First-principles data

- MgCd2Zn3O6 (P31m), (10-10) surface, 5.1 Å film: r2SCAN meta-GGA theoretical band gap 1.79 eV
- (110)-oriented chalcopyrite CuAlSe₂ surface (#122), thickness t = 4.0 Å: r²SCAN0 theoretical band gap 4.52 eV; vs measured: bulk CuAlSe2 (chalcopyrite, I-42d): band gap 2.65 eV (110 K, direct)
- HgZnSe₂ (#186): DFT (PBE) theoretical band gap 0.00 eV
- β-ZrNCl, two-dimensional (2D) nanosheet, N = 2 layers: r²SCAN+rVV10 theoretical band gap 2.12 eV; vs measured: bulk ZrNCl (R-3m): band gap 3.0 eV
- CdS, thin (110)-oriented layer, t ≈ 15 Å, outermost S atoms replaced with Te: HSE06@PBE theoretical band gap 1.33 eV
- TiO2-II (Pbcn), (010) surface, 8.4 Å film: SCAN theoretical band gap 2.94 eV; vs measured: TiO2 (Pbcn): band gap 3.18 eV (powder, nanostructure, valence-loss EELS and UV-VIS diffuse reflectance)
- YZrRu₂Cu₂ (#156): r2SCAN meta-GGA theoretical band gap 0.00 eV
- MgS, (001) film, about 10 Å thick: r2SCAN meta-GGA theoretical band gap 3.59 eV
- (110)-oriented Rb₂ClBr surface (#123), thickness t = 5.8 Å: PBE0@PBE theoretical band gap 5.78 eV
- γ-InSe (R3m), sheet, 3 layers: r2SCAN meta-GGA theoretical band gap 1.25 eV; vs measured: InSe (R3m): band gap 1.48 eV (nanostructure, 5 layers, 300 K, Photoluminescence)
- Heusler MnNi₂Sb: DFT-LDA theoretical band gap 0.00 eV
- ScAlN₂ (#166): SCAN theoretical band gap 0.90 eV
- SnSi₂GeO₈ (#2): GW (G₀W₀@PBE) theoretical band gap 4.69 eV
- (010)-oriented YScInN₃ surface (#44), thickness t = 7.0 Å: DFT-LDA theoretical band gap 1.10 eV
- rock-salt LiCl: HSE06@PBE theoretical band gap 7.57 eV; vs measured: optical gap 8.6 eV (lowest absorption peak)
- (0001)-oriented GaInO₃ surface (#148), thickness t = 14.1 Å: DFT (PBEsol) theoretical band gap 1.74 eV; vs measured: bulk GaInO3 (β-Ga2O3 type, C2/m): band gap 3.3 eV (approximate)